Computed values

Formula, Space group, System, Method, Remark, Result, observed
Ga4Sn3Pb, I-42m, at 0.5 GPa, revPBE+D3(BJ), doubtful, electronic density of states near the Fermi level (within about 0.2 eV) 0.486 states/eV per atom, -
CoNi2Cu3Sn2, Pm, "+3% uniaxial strain along [100], other dimensions held", PW91, -, electronic density of states near the Fermi level (within about 0.2 eV) 0.619 states/eV per atom, -
molybdenum(IV) telluride, -, 2D sheet, WC, -, electronic density of states near the Fermi level (within about 0.2 eV) 0.241 states/eV per atom, -
Fe2AsCl, -, "2D sheet, uniaxially strained by +1.6% along a shortest lattice vector, transverse dimensions unchanged", GGA-PBEsol, -, electronic density of states near the Fermi level (within about 0.2 eV) 0.490 states/eV per atom; spin polarization near the Fermi level 37.95 %; largest atomic spin magnetic moment 2.345 Bohr magnetons; strain energy 0.951 meV per atom; uniaxial membrane stress (negative in compression) 0.734 N/m, -
Lu2In3Sn3, Pmm2, -, LDA, -, electronic density of states near the Fermi level (within about 0.2 eV) 0.515 states/eV per atom, -
PtAu, P-6m2, "(0001) in-plane biaxial strain of +2.25%, no out-of-plane cell relaxation", revPBE, doubtful, electronic density of states near the Fermi level (within about 0.2 eV) 0.589 states/eV per atom, -
Ca3Zr3Sn2C2, P-4m2, "(100) in-plane biaxial strain of +1%, no out-of-plane cell relaxation", GGA-PBEsol, -, electronic density of states near the Fermi level (within about 0.2 eV) 0.519 states/eV per atom; strain energy 2.720 meV per atom; mean in-plane normal stress in the tension-positive convention 2.158 GPa, -
TaTi3Si3Ge, Pm, sheared by +1.2% between the [100] and [010] axes, optB88-vdW, -, electronic density of states near the Fermi level (within about 0.2 eV) 0.614 states/eV per atom; strain energy 0.715 meV per atom; shearing stress (τ) 0.504 GPa, -
ordered Sn0.5Ge0.4Si0.1, R3m, -, GGA-PBE, doubtful, electronic density of states near the Fermi level (within about 0.2 eV) 0.075 states/eV per atom, -
BaPbP, P-6m2, -, AM05, -, electronic density of states near the Fermi level (within about 0.2 eV) 0.390 states/eV per atom; Fermi-surface average of vF 5.915 10⁵ m/s, -
Ta2CuAl5, P4/mmm, on the lattice of Mo2CuAl5, GGA-PBEsol, -, electronic density of states near the Fermi level (within about 0.2 eV) 0.548 states/eV per atom, -
Co2CuAl, P-6m2, -, MS2, -, electronic density of states near the Fermi level (within about 0.2 eV) 0.440 states/eV per atom; Fermi-surface average of vF 4.049 10⁵ m/s; spin polarization near the Fermi level -13.29 %; largest atomic spin magnetic moment 1.473 Bohr magnetons, -
Li2Be2CTe, P4mm, -, PW91, -, electronic density of states near the Fermi level (within about 0.2 eV) 0.174 states/eV per atom, -
Ti4CN3, C2/m, +0.8% axial strain in the [100] direction, optB88-vdW, -, electronic density of states near the Fermi level (within about 0.2 eV) 0.373 states/eV per atom, -
Au3Zn3SnGe, Pm, -, LDA, -, electronic density of states near the Fermi level (within about 0.2 eV) 0.312 states/eV per atom, -
Pd4GeSi, P-6m2, -, GGA-PBE, -, electronic density of states near the Fermi level (within about 0.2 eV) 0.512 states/eV per atom, -
FePtPd6, P4/mmm, -, GGA-PBEsol, -, electronic density of states near the Fermi level (within about 0.2 eV) 1.169 states/eV per atom; spin polarization near the Fermi level -21.30 %; largest atomic spin magnetic moment 3.213 Bohr magnetons, -
HfZrCN, P3m1, -, LDA, -, electronic density of states near the Fermi level (within about 0.2 eV) 0.432 states/eV per atom; Fermi-surface average of vF 4.051 10⁵ m/s, -
ordered Zr0.75Ti0.25Si, Pm, -1% axial strain in the [010] direction, r²SCAN, -, electronic density of states near the Fermi level (within about 0.2 eV) 0.265 states/eV per atom; strain energy 1.146 meV per atom; uniaxial tensile stress (negative in compression) -2.074 GPa, -
W2MoGeSi5, Cm, +3% uniaxial strain along [001], r²SCAN, -, electronic density of states near the Fermi level (within about 0.2 eV) 0.100 states/eV per atom, -
WMoReS6, -, sheet, r²SCAN, -, electronic density of states near the Fermi level (within about 0.2 eV) 0.427 states/eV per atom, -
RhPt2Ni, P3m1, -, GGA-PBEsol, -, electronic density of states near the Fermi level (within about 0.2 eV) 1.687 states/eV per atom; Fermi-surface average of vF 2.894 10⁵ m/s; spin polarization near the Fermi level -25.74 %; largest atomic spin magnetic moment 0.840 Bohr magnetons, -
cubic calcium ruthenium trioxide, Pm-3m, at the lattice parameters of SrRuO3, r²SCAN, -, electronic density of states near the Fermi level (within about 0.2 eV) 0.234 states/eV per atom; spin polarization near the Fermi level -66.83 %; largest atomic spin magnetic moment 1.186 Bohr magnetons, -
MnCo3, Pmmm, -, GGA-PBEsol, doubtful, electronic density of states near the Fermi level (within about 0.2 eV) 1.293 states/eV per atom; Fermi-surface average of vF 2.966 10⁵ m/s; spin polarization near the Fermi level -30.24 %; largest atomic spin magnetic moment 1.559 Bohr magnetons, "Co0.75Mn0.25 (alloy, Fm-3m): ordered moment = 0.6 μB (for Co, average moment)"
PdNiSi2, P2_1/m, (001) plane strained biaxially by +1%, GGA-PBEsol, -, electronic density of states near the Fermi level (within about 0.2 eV) 0.310 states/eV per atom; strain energy 1.699 meV per atom; mean in-plane normal stress in the tension-positive convention 2.220 GPa, -
ScTiCu2, P4/mmm, (001) plane strained biaxially by -3.6%, r²SCAN, -, electronic density of states near the Fermi level (within about 0.2 eV) 0.838 states/eV per atom; Fermi-surface average of vF 2.985 10⁵ m/s; spin polarization near the Fermi level 26.31 %; largest atomic spin magnetic moment 0.557 Bohr magnetons, -
Ge3Si2C3, Pm, "(100) in-plane biaxial strain of +2.4%, no out-of-plane cell relaxation", GFN1-xTB (tight binding), -, electronic density of states near the Fermi level (within about 0.2 eV) 0.044 states/eV per atom; strain energy 14.07 meV per atom; mean in-plane normal stress in the tension-positive convention 6.032 GPa, -
Sr2MnS4, I4/mmm, (001) plane strained biaxially by +1.2%, GGA-PBEsol, -, electronic density of states near the Fermi level (within about 0.2 eV) 0.470 states/eV per atom; spin polarization near the Fermi level 30.38 %; largest atomic spin magnetic moment 2.992 Bohr magnetons; mean in-plane normal stress in the tension-positive convention 1.234 GPa, -
Ti2W3Cu, C2, at 12 GPa, LDA, -, electronic density of states near the Fermi level (within about 0.2 eV) 0.983 states/eV per atom, -
InH2F, P4/mmm, "under uniaxial strain of +1.5% in the [001] direction, other dimensions fixed", LAK, -, electronic density of states near the Fermi level (within about 0.2 eV) 0.049 states/eV per atom, -
Ag2BiPO6, R3, -2.4% axial strain in the [0001] direction, PW91, doubtful, electronic density of states near the Fermi level (within about 0.2 eV) 0.212 states/eV per atom, -
NiPt, Pm-3m, -, GGA-PBE, -, electronic density of states near the Fermi level (within about 0.2 eV) 1.728 states/eV per atom; Fermi-surface average of vF 3.130 10⁵ m/s; relative total energy (P2 phase taken as zero) 48.19 meV per atom, -